Computed values

At the r²SCAN+rVV10 level, NiGaSbS4 (Pmc21) shows a density ρ of 4.11 g/cm³ and a cohesion energy of 3.70 eV/atom.
As measured, AgBr (Fm-3m) has an ionisation energy of 6 eV (photoemission threshold). According to DFT (r2SCAN), the wurtzite AgBr(10-10) surface has a valence band maximum below the vacuum level of 6.5 eV.
According to DFT (r2SCAN), the (100) surface of Ba2Mn2O5 (C2) has a surface energy σ of 1.0 J m⁻².
According to DFT (r2SCAN), Fe2Se3 (C2/c, monoclinic) has a ΔHf of -0.3 eV/atom.
At the DFT (r2SCAN) level, ScNi4Si3 (Cmc2_1, orthorhombic) shows a density ρ of 5.95 g/cm³, an energy above the lowest-energy combination of other phases of 68 meV per atom, a cohesion energy of 5.23 eV/atom and an electronic DOS g(EF) of 0.62 per eV per atom.
According to r²SCAN+U+rVV10, MnWO3(SeO4) (P2_1/c, monoclinic) has a magnetic moment per atom of 0.0 Bohr magnetons per atom.
According to DFT (r2SCAN), Ti2MoN4 (Pmma, orthorhombic) has a ΔHf of -1.3 eV/atom.
In experiments on UTi2O6 (C2/m), the volume is 12.45 Å³/atom (diffraction). According to r²SCAN+U, UTi2O6 (C2/m, monoclinic) has a mean atomic volume of 13 Å^3/atom.
At the r²SCAN+U level, NaTlRhMo2O3(PO4)3 (Pmn2_1, orthorhombic) shows a rigidity modulus of 62 GPa and an elastic modulus of 161 GPa.
At the r²SCAN+rVV10 level, Ti3CTe (P4/nmm, tetragonal) shows a theoretical bandgap energy of 0.0 eV.
According to DFT (r2SCAN), Ti2VAl (Fm-3m, cubic) (without spin polarization) has a rigidity modulus of 40.4 GPa and an elastic modulus of 110 GPa.
At the DFT (r2SCAN) level, MgHfAl (Cmcm, orthorhombic) shows a mean atomic volume of 20 Å^3/atom.